Simulation summary

| crystal | space group | system | measured | functional | remark | result |
|---|---|---|---|---|---|---|
| ScInN2 | P2/m | neutral In vacancy (site 2 of 2), 24-atom cell | - | r2SCAN meta-GGA | - | calculated widest gap near the Fermi level 2.114 eV; calculated gap between filled and empty levels 0.000 eV |
| GaAlPAs | P3m1, no. 156 | neutral phosphorus on the arsenic site (P(As)), supercell size: 36 atoms | - | WC | - | calculated widest gap near the Fermi level 1.068 eV; calculated gap between filled and empty levels 1.068 eV |
| MgZn2O3 | P21, no. 4 | neutral oxygen self-interstitial (O(i)), supercell size: 24 atoms | MgZn2O3 (alloy, P63mc): band gap = 3.99 eV (film, optical transmission) | HSE06@PBE | - | calculated widest gap near the Fermi level 3.399 eV; calculated gap between filled and empty levels 3.399 eV |
| YSc3Al2N6 | P3m1, no. 156 | - | - | HSE06 hybrid DFT | - | calculated widest gap near the Fermi level 1.239 eV; calculated gap between filled and empty levels 1.239 eV |
| CrF3 | R-3c, no. 167 | - | - | DFT (PBEsol) | - | calculated widest gap near the Fermi level 1.057 eV; calculated gap between filled and empty levels 1.057 eV |
| O3-NaRhO2 | - | neutral rhodium on the sodium site (Rh(Na)), 28-atom simulation cell, -3% equibiaxial strain parallel to (0001) | undoped NaRhO2 (R-3m): band gap = 1.8 eV (298 K, UV-vis diffuse reflectance) | HSE06@PBE | - | calculated widest gap near the Fermi level 2.667 eV; calculated gap between filled and empty levels 2.667 eV; net spin moment of the cell 2 μB; largest spin moment on one atom 1.409 μB |
| ordered Ga0.5Al0.5As | Cm, no. 8 | - | - | HSE06@PBE | - | calculated widest gap near the Fermi level 1.686 eV; calculated gap between filled and empty levels 1.686 eV |
| Y2Sc2AlN5 | R3m | Ca substituting for Y (site 1 of 2), 1 in 6 | - | DFT (PBEsol) | - | calculated widest gap near the Fermi level 0.237 eV; calculated gap between filled and empty levels 0.000 eV |
| ZnCr2O4 | I41/amd, no. 141 | neutral oxygen vacancy defect (v(O)), supercell size: 28 atoms | - | HSE06 hybrid DFT | - | calculated widest gap near the Fermi level 2.772 eV; calculated gap between filled and empty levels 2.772 eV; net spin moment of the cell 0.000 μB; largest spin moment on one atom 3.016 μB |
| In2GaAlP4 | I-4, no. 82 | neutral indium on the aluminum site (In(Al)), supercell size: 32 atoms | undoped Al0.25Ga0.25In0.5P (alloy, F-43m): band gap = 2.25 eV (disordered alloy, at direct-indirect crossover composition) | PBE0@PBE | - | calculated widest gap near the Fermi level 2.829 eV; calculated gap between filled and empty levels 2.829 eV |
| ordered In0.5Ga0.5N | P3m1, no. 156 | - | In0.5Ga0.5N (alloy, wurtzite, P63mc): band gap = 1.75 eV (film, 295 K, optical absorption) | HSE06@PBE | - | calculated widest gap near the Fermi level 1.357 eV; calculated gap between filled and empty levels 1.357 eV |
| InGa3S4 | P3m1 | - | - | HSE06 hybrid DFT | - | calculated widest gap near the Fermi level 2.105 eV; calculated gap between filled and empty levels 2.105 eV |
| Rb2MoAgCl6 | Fm-3m, no. 225 | - | - | DFT (PBE) | - | calculated widest gap near the Fermi level 0.908 eV; calculated gap between filled and empty levels 0.908 eV |
| CdZn2S3 | I-4m2, no. 119 | neutral interstitial oxygen (O(i)), supercell size: 30 atoms | - | DFT (PBE) | - | calculated widest gap near the Fermi level 1.599 eV; calculated gap between filled and empty levels 1.599 eV |
| InGaAl2O6 | Cm, no. 8 | mercury-for-aluminum substitution (Hg(Al)) (6-fold site), site fraction 1/6 | - | r2SCAN0 | - | calculated widest gap near the Fermi level 2.303 eV; calculated gap between filled and empty levels 1.923 eV; net spin moment of the cell 1 μB; largest spin moment on one atom 0.234 μB |
| Sn2GeSe6 | P-31m, no. 162 | - | - | r2SCAN+D3(BJ) | - | calculated widest gap near the Fermi level 0.634 eV; calculated gap between filled and empty levels 0.634 eV |
| Mg2SnBr6 | - | neutral magnesium vacancy defect (v(Mg)) in a sheet, supercell size: 27 atoms | - | PBE0@PBE | - | calculated widest gap near the Fermi level 2.230 eV; calculated gap between filled and empty levels 2.175 eV |
| ordered Mg0.5Zn0.5O | P3m1, no. 156 | copper-for-zinc substitution (Cu(Zn)) (site 1 of 2), site fraction 1/8 | Mg0.5Zn0.5O (alloy): band gap = 4.5 eV (film, metastable solid solution) | DFT (PBE) | - | calculated widest gap near the Fermi level 1.023 eV; calculated gap between filled and empty levels 0.000 eV |
| Pb2AlNbO6 | P4/mmm, no. 123 | neutral oxygen vacancy defect (v(O)) (next to 2 Nb), supercell size: 40 atoms | - | DFT (PBEsol) | doubtful: the moment doesn't fit the electron count, so bands are partly filled on this k-mesh | calculated widest gap near the Fermi level 0.616 eV; calculated gap between filled and empty levels 0.000 eV |
| VOCl | Pmmn, no. 59 | with +1.5% equibiaxial strain applied parallel to (001) | unstrained VOCl (Pmmn): band gap = 2.0 eV (bulk), ordered moment = 1.3 μB (for V, 2 K, neutron powder diffraction) | PBE0 | - | calculated widest gap near the Fermi level 3.321 eV; calculated gap between filled and empty levels 3.321 eV; largest spin moment on one atom 1.876 μB |
| Mg4SnGeSi2N8 | P1, no. 1 | - | - | r2SCAN meta-GGA | - | calculated widest gap near the Fermi level 3.349 eV; calculated gap between filled and empty levels 3.349 eV |
| ordered CdS0.5Se0.5 | P3m1, no. 156 | copper-for-cadmium substitution (Cu(Cd)) (next to 1 S and 3 Se), site fraction 1/18 | - | r2SCAN0 | doubtful | calculated widest gap near the Fermi level 1.630 eV |
| ordered Ge0.7Si0.3 | Cm, no. 8 | neutral silicon vacancy defect (v(Si)) (site 1 of 2), supercell size: 30 atoms | - | GFN1-xTB (tight binding) | - | calculated widest gap near the Fermi level 0.224 eV; calculated gap between filled and empty levels 0.000 eV |
| AlCu2InO4 | P-3m1, no. 164 | neutral indium vacancy defect (v(In)), supercell size: 32 atoms | - | PBE0+D3(BJ)-ATM | - | calculated widest gap near the Fermi level 1.117 eV; calculated gap between filled and empty levels 0.000 eV; net spin moment of the cell 3 μB; largest spin moment on one atom 0.292 μB |